formula	symmetry	case	experiment	method	remark	result
BaAgBi	P6₃/mmc	neutral hydrogen in an interstitial position (Hᵢ), 24-atom cell, from the pure elements	-	PBE	doubtful: it includes the strain energy of another functional's geometry	formation energy 0.53 eV
Ga₂Al₂P₃As	R3m	neutral aluminum vacancy (V_Al) (next to 3 As and 1 P), 32-atom cell	-	PBEsol	-	mean outward shift of the defect site's first shell of neighbours -0.218 Å; largest shift of a host atom 0.253 Å
zinc-blende boron phosphide	-	(110)-oriented surface, 20.8 Å film	-	AM05	doubtful: it includes the strain energy of another functional's geometry	surface energy 2.20 J/m2
HfZrTi₂O₈	P2	neutral hafnium on the titanium site (Hf_Ti) (site 1 of 2), 24-atom cell	-	optB88-vdW	-	calculated widest gap near the Fermi level 3.110 eV; calculated gap between filled and empty levels 3.110 eV
Hf₃Ti₂N₅	C2/m	-	-	PBE	-	density of states within about 0.2 eV of the Fermi level 0.396 states/eV per atom; shear modulus (Hill average) 158.6 GPa; Young's modulus (Hill average) 393.4 GPa; Poisson's ratio (Hill average) 0.240; longitudinal speed of sound in a polycrystal 6.621 km/s; transverse speed of sound in a polycrystal 3.870 km/s
iron monoaluminide	Pm3̄m	-	volume = 12.32 Å³/atom (diffraction)	PBE	-	volume 12.0 Å³/atom
3R-molybdenum disulfide	R3m	two-dimensional crystal, 2 layers	-	HSE06@PBE	-	calculated band gap 1.76 eV
rutile-type silica	-	(001)-oriented surface, 8.1 Å film	-	PBE	-	mean distance to the nearest neighbour 1.705 Å; distance between the film's outermost nuclei 7.019 Å; shortest distance between two atoms 1.669 Å
Ta₂Mo₃	Fmmm	-	-	EAM (force field)	-	lowest optical phonon at the zone centre (negative if imaginary) 63.80 cm⁻¹
LiMgAs	P4/nmm	(100)-oriented surface, 9.8 Å film	-	PBE+D3(BJ)	-	work function 3.72 eV
TaMoSe₃Te	P3m1	-	-	rev-vdW-DF2	-	lattice constant a 3.431 Å; lattice constant c 13.23 Å
scandium oxide	C2/m	-	Sc2O3 (Ia-3): band gap = 5.7 eV	HSE06	-	calculated smallest direct gap 5.744 eV
zirconium diselenide	P2₁/c	-	ZrSe2 (P-3m1): density = 5.47 g/cm³	PBEsol	-	lattice constant a 6.290 Å; lattice constant b 6.667 Å; lattice constant c 6.561 Å; density 6.078 g/cm³; mean distance to the nearest neighbour 2.648 Å; β of the conventional cell 98.29 °
B20 PtAl	P213	(001) surface, 9.8 Å film	-	r2SCAN	doubtful: it includes the strain energy of another functional's geometry	surface energy 1.53 J/m2
B20 nickel monosilicide	-	neutral silicon vacancy (V_Si), 32-atom cell	-	PBE	-	mean outward shift of the defect site's first shell of neighbours 0.072 Å; largest shift of a host atom 0.112 Å
lanthanum hexaboride	Pm3̄m	neutral lanthanum self-interstitial (Laᵢ), 28-atom cell, La-rich	-	RPBE	doubtful: it includes the strain energy of another functional's geometry	formation energy 11.41 eV